Computed values

Formula; Space group; System; Theory; Remark; Result; observed
Fe₃CoB₂; Fmm2; (110) facet, 5.4 Å thin film; PBE; -; work function 4.28 eV; -
HfZrS₄; C2/m; free-standing 2D crystal, 1-layer-thick film; PBE+D3(BJ); -; cleavage energy 0.40 J/m2; -
Al₂TaNbO₈; Cmmm; -; PBEsol; -; volume 10.3 Å³/atom; -
GaAl₂N₃; P3m1; -; PBE0; -; "theoretical widest gap near the Fermi level 5.022 eV; theoretical gap between filled and empty levels 5.022 eV"; GaAl2N3 (alloy, P63mc): band gap = 4.87 eV (film, optical transmittance and reflectance)
AlBN₂; -; (112̄0)-oriented film, thickness: approx. 7 Å, indexing: ordered cell, substitution: In for outermost Al; optB88-vdW; -; electron affinity 3.65 eV; -
ScCuP₂; P4/nmm; -; PBE; -; volume 15.1 Å³/atom; -
LaPd₂Si₂; I4/mmm; (100) facet, 8.6 Å thin film; PET-MAD-S 1.6 (machine-learned potential); -; surface energy 1.40 J/m2; -
TaCoW₂; F4̄3m; neutral tungsten vacancy (V_W) (next to 4 Co and 4 W), 32-atom supercell, elemental reference states; PET-OMat-S (machine-learned potential); not the ground state; defect formation energy 2.39 eV; -